According to r²SCAN+D3(BJ), PtTa2Te6 [C2/m] (at 1 GPa) has an electronic density of states near the Fermi level (within about 0.2 eV) of 0.412 states/eV per atom.
According to r²SCAN, Rh$_5$Cu$_2$ [Immm] (+2.4% uniaxial strain along [001], other dimensions held) (remark: doubtful: the average over energy may be far from the value at the Fermi level itself, and can even change the other way) has an electronic density of states near the Fermi level (within about 0.2 eV) of 1.285 states/eV per atom.
At the GGA-PBEsol level, Ba$_6$MgPbO$_2$ [Fm-3m] (+2% biaxial strain in the (001) plane) shows an electronic density of states near the Fermi level (within about 0.2 eV) of 0.958 states/eV per atom, a strain-induced change in total energy of 3.989 meV/atom and an average in-plane stress (tensile positive) of 0.938 GPa.
When unstrained Ni0.5Pt0.5 (alloy, Fm-3m) is measured, the ordered moment is 0.28 μB (for Ni, magnetic diffuse neutron scattering). At the r²SCAN+SOC level, CuAu-type NiPt (+4.5% shear strain between [001] and [100]) shows an electronic density of states near the Fermi level (within about 0.2 eV) of 1.042 states/eV per atom, a maximum local spin moment of 0.885 Bohr magnetons and a maximum magnitude of the site-projected orbital moment of 0.096 Bohr magnetons.
According to HSE, Sc$_2$FeTl$_4$Sn$_2$ [I4/mmm] (remark: doubtful: it relaxed to a cell whose proportions differ from the given one's by over 8%) has an electronic density of states near the Fermi level (within about 0.2 eV) of 0.345 states/eV per atom, a degree of spin polarisation around E$_F$ of 11.57 % and a maximum local spin moment of 3.259 Bohr magnetons.
According to GGA-PBEsol, PdAu [R-3m] (+3% biaxial strain in the (11-20) plane, other dimensions held) has an electronic density of states near the Fermi level (within about 0.2 eV) of 0.714 states/eV per atom, an avg. Fermi velocity v$_F$ of 4.822 10⁵ m/s, a strain-induced change in total energy of 33.79 meV/atom and an average in-plane stress (tensile positive) of 10.48 GPa.
According to mBEEF, BaSn5 [P6/mmm] (remark: doubtful) has an electronic density of states near the Fermi level (within about 0.2 eV) of 0.403 states/eV per atom.
According to LDA, Mo$_2$Ni [I4/mcm] has an electronic density of states near the Fermi level (within about 0.2 eV) of 1.061 states/eV per atom.
At the mBEEF level, Rh$_2$Cu$_7$ [P-31m] shows an electronic density of states near the Fermi level (within about 0.2 eV) of 0.441 states/eV per atom.
At the rSCAN level, WTi$_2$Al$_3$ [Amm2] (-2.4% uniaxial strain along [001]) shows an electronic density of states near the Fermi level (within about 0.2 eV) of 0.645 states/eV per atom.
According to OFR2, Fe6CoSi [P4/mmm] has an electronic density of states near the Fermi level (within about 0.2 eV) of 0.730 states/eV per atom, a degree of spin polarisation around E$_F$ of -23.96 % and a maximum local spin moment of 2.402 Bohr magnetons.
According to HSE06+D3(BJ), 1T-TiSe$_2$ [P-3m1] has an electronic density of states near the Fermi level (within about 0.2 eV) of 0.080 states/eV per atom.
According to r²SCAN, TaW$_2$Ga [Ama2] (on the lattice of TaW2Sn) has an electronic density of states near the Fermi level (within about 0.2 eV) of 0.367 states/eV per atom.
According to LDA, Au3In2 [R-3m] has an electronic density of states near the Fermi level (within about 0.2 eV) of 0.340 states/eV per atom and a structural energy difference relative to the P-3m1 form of 97.58 meV/atom.
At the r²SCAN level, Co$_4$RuAl$_3$ [P4mm] shows an electronic density of states near the Fermi level (within about 0.2 eV) of 0.533 states/eV per atom, a degree of spin polarisation around E$_F$ of -42.15 % and a maximum local spin moment of 2.208 Bohr magnetons.
According to r²SCAN, Au8Ag [I4/mmm] has an electronic density of states near the Fermi level (within about 0.2 eV) of 0.256 states/eV per atom.